formula & space group & functional & V/N [Å³ per atom] & measured \\
\hline
Ta6VW & Cmmm & DFT (r2SCAN) & 17.3 & - \\
Al7Y3Zn2 & R-3m, rhombohedral & DFT (r2SCAN) & 18.9 & - \\
AuCuPtSc & I-4m2, tetragonal & DFT (r2SCAN) & 15.8 & - \\
HfMnAu6 & C2/m & DFT (r2SCAN) & 17.5 & - \\
ErAuIn & P-62m & DFT (r2SCAN) & 22.2 & volume 21.80 Å³/atom (diffraction) \\
AsO3Sc & R3m, rhombohedral & DFT (r2SCAN) & 14.5 & - \\
TlSbSe2 & P21/m & r²SCAN+rVV10 & 28.0 & TlSbSe2 (Cmmm): volume 28.21 Å³/atom (diffraction) \\
CoIrTa & P63/mmc, hexagonal & DFT (r2SCAN) & 13.9 & - \\
Hf2TaFe5B2 & P4/mbm & DFT (r2SCAN) & 11.8 & - \\
AgCl6KTl & C2, monoclinic & r²SCAN+rVV10 & 28.7 & - \\
Ga5H15Rb8 & Fd-3, cubic & DFT (r2SCAN) & 20.6 & volume 21.03 Å³/atom (298 K, diffraction) \\
HIn2Pd6 & Fm-3m, cubic & DFT (r2SCAN) & 14.4 & - \\
Sr2Zn & C2/m & DFT (r2SCAN) & 39.9 & - \\
IrLaPSi & P4/nmm, tetragonal & DFT (r2SCAN) & 20.0 & - \\
Rb2PtI4Cl2 & C2/m & r²SCAN+rVV10 & 34.9 & - \\
Br4Cl2Cs2Se & I4/mmm, tetragonal & r²SCAN+rVV10 & 32.5 & - \\
Ca2ThNpAs4 & P2/m & r²SCAN+rVV10 & 26.5 & - \\
AgNScY2 & P4/mmm, tetragonal & DFT (r2SCAN) & 20.4 & - \\
ZrNi4Au & F-43m & DFT (r2SCAN) & 13.0 & - \\
Ba2CuN2 & I4/mmm & DFT (r2SCAN) & 21.5 & - \\
Ce5N8Th3 & R-3m, rhombohedral & DFT (r2SCAN) & 16.9 & - \\
FeP4O11 & P-1 & r²SCAN+U & 12.8 & volume 12.67 Å³/atom (293 K, diffraction) \\
Rb2Cu3CrF12 & C2/m & r²SCAN+U & 14.7 & - \\
Ba2Mg(PO4)2 & P21/c & DFT (r2SCAN) & 14.7 & volume 14.52 Å³/atom (293 K, diffraction) \\
Ag5In6 & C2/m, monoclinic & DFT (r2SCAN) & 21.7 & - \\
La4FeSb2Se10 & Pbcm & r²SCAN+rVV10 & 25.2 & volume 25.19 Å³/atom (293 K, diffraction) \\
BaMg6Si2 & P4/mmm, tetragonal & DFT (r2SCAN) & 23.4 & - \\
C10H10BCl3CuF4N2S2 & P-1, triclinic & r²SCAN+rVV10 & 12.0 & - \\
FeNbTe4 & Pmn21, orthorhombic & r²SCAN+rVV10 & 25.6 & - \\
CIn2OTi6 & Fm-3m, cubic & DFT (r2SCAN) & 15.0 & - \\
S2Ti & I4/m, tetragonal & DFT (r2SCAN) & 22.6 & S2Ti (C2/m): volume 39.12 Å³/atom (diffraction) \\
Ca2PdPt8Sr & R-3m, rhombohedral & DFT (r2SCAN) & 18.6 & - \\